Calculated properties

revTPSS predicts that Cu3Sb (Pm-3m) has an average DOS within approximately ±0.2 eV of the Fermi level of 0.276 states/eV per atom and an average v_F of 9.979 10⁵ m/s.

SevenNet-0 (machine-learned potential) predicts that Ag3AuIn5Sn3 (Cm) has a bulk modulus B_0 of 47 GPa.

LDA predicts that C6N6O3 (P21) has an average electron effective mass of 2.59 m₀.

MGGAC gives In2GaBNP3 (P1) (+1% biaxial strain in the (010) plane) a calculated min. direct gap of 0.674 eV.

SevenNet-0 (machine-learned potential) gives Co2Ni2AgAl5 (P2/m) (at 6 GPa) an atomic volume of 12 Å^3/atom.

r2SCAN gives NaSeO4 (P-1) (remark: doubtful) a hole effective mass (harmonic mean over directions) of 7.496 m₀.

rVV10 gives CH4N2Te (P21212) (at 0.5 GPa) an atomic volume of 13 Å^3/atom.

vdW-DF-cx gives hexagonal Co2Ge (P63/mmc) (remark: doubtful: it includes the strain energy of another functional's geometry) a formation energy of -0.1 eV atom⁻¹.

HSE06+D3 gives C30H18 (P21/c) (at 6 GPa) a calculated min. direct gap of 2.855 eV.

HSE06 gives Al4NAs3 (Pmm2) an average DOS within approximately ±0.2 eV of the Fermi level of 0.009 states/eV per atom.

PBEsol predicts that MgBe4SSe4 (R3m) (+2% biaxial strain in the (10-10) plane) has a hole effective mass (harmonic mean over directions) of 0.561 m₀, a strain energy per atom of 6.654 meV atom⁻¹ and a half-trace of the in-plane stress tensor (compression negative) of 2.947 GPa.

SCAN0 gives MoPO5 (C2/c) (at 8 GPa) a maximum spin magnetic moment on a single atom of 0.887 μ_B.

LDA predicts that Ge2SSe3 (Pm) has an average DOS within approximately ±0.2 eV of the Fermi level of 0.282 states/eV per atom.

r2SCAN predicts that Ag2InSbSe4 (Aem2) has an average electron effective mass of 0.44 m₀.

r2SCAN predicts that HfSnO4 (P-4m2) (at 12 GPa) has a ΔV/V_0 of -5.561 %.

r2SCAN+rVV10 predicts that C14H24N2NiO15P4 (C2/c) (at 1 GPa) has a lowest optical phonon frequency at Γ (imaginary shown as negative) of 49.27 cm-1.

HSE06 gives YCuO3 (R-3c) a calculated band gap E_g of 0.0 eV.

Experimentally, unstrained Cr3Pt (Pm-3n) has a volume of 13.03 Å³/atom (diffraction). r2SCAN gives A15 Cr3Pt (+2.25% biaxial strain in the (111) plane) an atomic volume of 13 Å^3/atom.

In the lab, Fe0.25Ni0.75 (Pm-3m) shows an ordered moment of 3.1 μB (single crystal, for Fe, 300 K, atomically ordered, neutron scattering). r2SCAN predicts that Ni3Fe (I4/mmm) has a C12 of 170.6 GPa, a C13 of 167.6 GPa, a C33 of 296.4 GPa, a C44 of 131.3 GPa, a maximum spin magnetic moment on a single atom of 3.135 μ_B and a Poisson's ratio (Hill) of 0.298.

HSE06 predicts that Cd3ZnTe2Se2 (Fmm2) (P1 order with 67% unlike pairs) has a calculated band gap E_g of 1.5 eV.

PBEsol gives CdMnGe (P4/nmm) an average DOS within approximately ±0.4 eV of the Fermi level of 0.497 states/eV per atom, a maximum phonon frequency at Γ (simulation cell) of 282.0 cm-1 and a maximum spin magnetic moment on a single atom of 2.052 μ_B.

r2SCAN+D3(BJ) gives Nb2CSe2 (R-3m) (-1% biaxial strain in the (0001) plane) (remark: doubtful: the average over energy may be far from the value at the Fermi level itself, and can even change the other way) an average DOS within approximately ±0.2 eV of the Fermi level of 0.205 states/eV per atom.

PBEsol gives MoVGaC (P-3m1) a C33 of 329.6 GPa, a C44 of 152.0 GPa, a Poisson's ratio (Hill) of 0.253, a speed of sound (longitudinal, polycrystalline) of 6.717 km/s, a S-wave velocity of the polycrystalline material of 3.862 km/s and a θ_D from the mean sound velocity of 553.8 K.

r2SCAN predicts that CsGeSbI6 (P312) has a G_H of 3.76 GPa, a Young's modulus (Voigt–Reuss–Hill average) of 10.02 GPa, a C11 of 18.79 GPa, a C12 of 8.84 GPa and a C13 of 7.48 GPa.

PET-OMat-S (machine-learned potential) predicts that Mo3MnIn2C2 (P3m1) (remark: without LO-TO splitting) has a maximum zone-center phonon frequency (no LO-TO splitting) of 584 cm-1.

Experimentally, LuNiC2 (monoclinic CDW superstructure, Cm) has a Debye temperature of 500 K (single crystal, calorimetric, low temperature specific heat). HSE06 gives LuNiC2 (P4/nmm) a C33 of 399.4 GPa, a C44 of 74.49 GPa, a Poisson's ratio (Hill) of 0.277, a speed of sound (longitudinal, polycrystalline) of 5.691 km/s, a S-wave velocity of the polycrystalline material of 3.159 km/s and a θ_D from the mean sound velocity of 472.1 K.

TASK gives Ga2Zn2O5 (P-3m1) an average electron effective mass of 0.32 m₀.

In the lab, C3H5N3O8 (Cmc21) shows a volume of 10.48 Å³/atom (293 K, diffraction). r2SCAN+D4 predicts that C3H5N3O8 (Cmc21) has an atomic volume of 10 Å^3/atom.

WC predicts that Cu2NiSn (P4/mmm) (-4.5% uniaxial strain along [110]) has an average DOS within approximately ±0.2 eV of the Fermi level of 0.411 states/eV per atom, an average v_F of 7.421 10⁵ m/s, a strain energy per atom of 18.54 meV atom⁻¹ and a uniaxial stress (tension positive) of -11.04 GPa.

HSE06 gives Sr2LuBiO6 (C2/m) (+0.8% biaxial strain in the (010) plane) a calculated band gap E_g of 3.6 eV.

MACE-MPA-0 (machine-learned potential) predicts that Cu3AsSeS3 (Cm) has an atomic volume of 19 Å^3/atom.

HSE06 gives VCoSi (R-3m) a bulk modulus B_0 of 204 GPa.